wurtzite indium nitride in P6₃mc, no. 186 by r²SCAN => density 6.839 g/cm³, mean distance to the nearest neighbour 2.164 Å, lattice constant a 3.551 Å, lattice constant c 5.729 Å, mean distance from the In site to its 4 nearest neighbours 2.166 Å; vs measured: density = 6.81 g/cm³ (298 K), a = 3.545, c = 5.703 Å (wurtzite)
ScAlCO in R3m, at 20 GPa by r²SCAN => volume 11.8 Å³/atom; vs measured: ScAlCO (R-3m) at ambient pressure: volume = 11.55 Å³/atom (293 K, diffraction)
CdPb₄S₄Se in Cm, no. 8 by PBEsol => energy of formation -0.53 eV/atom
ScGe₂SbS₅ in P3m1, no. 156 by GLLB-SC => hole mass (harmonic mean over directions) 0.724 m_e